Formula, Space group, System, Theory, Remark, Volume [Å³ per atom], experimental value
monoclinic Cd3SeTe2, "C2, #5", +1.5% equibiaxial strain in (001), bond-order (force field), doubtful: it relaxed to a cell whose proportions differ from the given one's by over 8%, 28.8, -
hexagonal YAgMg, "P-62m, #189", -, PET-MAD-S 1.6 (machine-learned potential), -, 23.3, volume = 23.37 Å³/atom (diffraction)
orthorhombic yttrium tritelluride, "Cmcm, #63", -, PBE+D3(BJ), -, 28.8, -
orthorhombic PtNiSi2, "Pmc21, #26", -1.5% equibiaxial strain in (100), SevenNet-l3i5 (machine-learned potential), -, 13.5, -
tetragonal MnNi6Al, "P4/mmm, #123", -, DFT-PBE, -, 11.3, -
monoclinic TiSiN2O, "Cc, #9", -1.2% equibiaxial strain in (001), MACE-MPA-0+D3(BJ) (machine-learned potential), doubtful: it relaxed to a cell whose proportions differ from the given one's by over 8%, 13.1, -
monoclinic Al6N5P, "Cm, #8", -, PBEsol+D3, -, 11.7, -
trigonal InB5N6, "P3m1, #156", -, PBE+D3(BJ), -, 10.7, -